First-principles data

With PBEsol, we obtain for InAlB2P4 (P3m1) a DOS near E$_{F}$ (about ±0.2 eV) of 0.144 states/eV per atom. Calculations on MnIr$_{3}$Al$_{2}$ (P-3m1) (at 20 GPa) with PBEsol yield a net spin moment of 0.67 μB per atom. With PBEsol, we obtain for RbTlHg$_{2}$Sb$_{2}$ (P-3m1) a lowest Γ-point phonon frequency excluding acoustic modes (imaginary reported as negative) of -33.88 cm^-1. Calculations on Zr$_{3}$Se (Cmcm) (+4.5% uniaxial strain along [010], other dimensions held) with HSE06 yield a theoretical band-gap energy of 0.00 eV. With PBEsol, we obtain for Al$_{2}$NbVO$_{8}$ (Pmma) (+2.4% biaxial strain in the (001) plane) a volume of 11.6 Å³/atom. Calculations on Mg4SnTe4Se (Cm) with r2SCAN yield a volume of 33.9 Å³/atom. With r2SCAN+D3(BJ), we obtain for Hf$_{2}$Se$_{3}$ (C2/m) (on the lattice of Hf2S3) a DOS near E$_{F}$ (about ±0.2 eV) of 0.375 states/eV per atom. Calculations on Hf$_{3}$Si$_{3}$N$_{8}$ (R3) with MS2 yield a volume of 11.5 Å³/atom. With MACE-MPA-0 (machine-learned potential), we obtain for Zr2MoAg (P4/mmm) a volume of 19.5 Å³/atom. With PET-OMat-S (machine-learned potential), we obtain for Hf2OsPdP2 (P-4m2) a lowest Γ-point phonon frequency excluding acoustic modes (imaginary reported as negative) of 88.09 cm^-1. Calculations on BaMgPH (P4/nmm) with SevenNet-0 (machine-learned potential) yield an enthalpy of formation of -0.82 eV per atom. With MACE-MPA-0 (machine-learned potential), we obtain for SrCaLa$_{2}$Ag$_{2}$Te$_{6}$ (Pm) a volume of 33.2 Å³/atom. With HSE06+D3, we obtain for CCl$_{4}$ (Fdd2) an electron band mass of 2.10 m₀. Calculations on V$_{2}$CrFe$_{9}$ (P4/mmm) with PBEsol (remark: doubtful: it relaxed to a cell whose proportions differ from the given one's by over 8%; without LO-TO splitting) yield a highest-frequency Γ mode without LO–TO splitting of 324 cm^-1. With MS0, we obtain for TaTi$_{3}$C$_{2}$Ge$_{2}$ (Pmm2) a DOS near E$_{F}$ (about ±0.2 eV) of 0.509 states/eV per atom. Calculations on PbH$_{4}$ (C2/c) (at 1 GPa) with HSE06+D3 yield a theoretical minimum direct band gap of 5.173 eV. Calculations on antiperovskite Ba3SnO (Pm-3m) (+1.2% biaxial strain in the (110) plane) with PBEsol yield a volume of 31.8 Å³/atom. Measurements on unstrained Ba3SnO (Pm-3m) find a volume of 32.34 Å³/atom (diffraction). Calculations on La$_{10}$Ag$_{8}$ZnCu (I4/mmm) with SevenNet-0 (machine-learned potential) yield an enthalpy of formation of -0.26 eV per atom. Calculations on Li2MnSiSe4 (I-42m) (+1.5% biaxial strain in the (001) plane) with PBEsol yield an electron band mass of 1.42 m₀. Calculations on Sr$_{4}$CaHg (P4/mmm) with r2SCAN yield a theoretical density of 3.603 g cm⁻³, a mean nearest-neighbour (NN) spacing of 3.755 angstrom, a lattice parameter a of 4.067 angstrom, a cell length c of 16.47 angstrom and a mean distance between the mercury site and the 8 closest atoms of 3.443 angstrom. Calculations on VZnCd$_{2}$Pb$_{3}$ (C2/m) with PBEsol (remark: not the ground state; without LO-TO splitting) yield a highest-frequency Γ mode without LO–TO splitting of 157 cm^-1. With r2SCAN, we obtain for Cs$_{2}$ZnCdAs$_{2}$ (P-4m2) an enthalpy of formation of -0.51 eV per atom. With DSH, we obtain for Na4WO5 (I4) a theoretical band-gap energy of 7.42 eV. Calculations on CaScTl$_{6}$ (P4/mmm) with N12 yield a DOS near E$_{F}$ (about ±0.2 eV) of 0.676 states/eV per atom. Calculations on ErNiSb (F-43m) (on the lattice of ErNiBi) with HSE06 (remark: doubtful) yield a theoretical band-gap energy of 0.24 eV. Calculations on Zr$_{3}$V$_{3}$Ir$_{2}$ (Pmm2) with PBEsol yield an enthalpy of formation of -0.32 eV per atom. Calculations on Pd$_{2}$Au$_{3}$AgIn$_{3}$ (P-62m) (at 10 GPa) with r2SCAN yield a lattice parameter a of 7.760 angstrom, a cell length c of 2.928 angstrom, a theoretical density of 13.66 g cm⁻³, a mean nearest-neighbour (NN) spacing of 2.772 angstrom, a minimum first-shell coordination distance d$_{min}$ of Ag of 2.742 angstrom and a longest Ag–neighbour distance in the first coordination sphere of 2.928 angstrom. With PBEsol, we obtain for In$_{2}$CaGe (Fm-3m) (remark: doubtful: the cell is unstable against strain in DFT) a C11 of 31.13 GPa, a C12 of 50.87 GPa and a C44 of 11.58 GPa. With r2SCAN, we obtain for Nb3Si2 (P4/mbm) a volume of 15.8 Å³/atom. Calculations on ScTlF$_{6}$ (R-3) with r2SCAN yield a theoretical minimum direct band gap of 4.755 eV. With WC, we obtain for MgY$_{2}$HfO$_{6}$ (R3) a volume of 12.6 Å³/atom. Calculations on AgRhSe2 (R-3m) with MACE-MPA-0 (machine-learned potential) yield an enthalpy of formation of -0.23 eV per atom.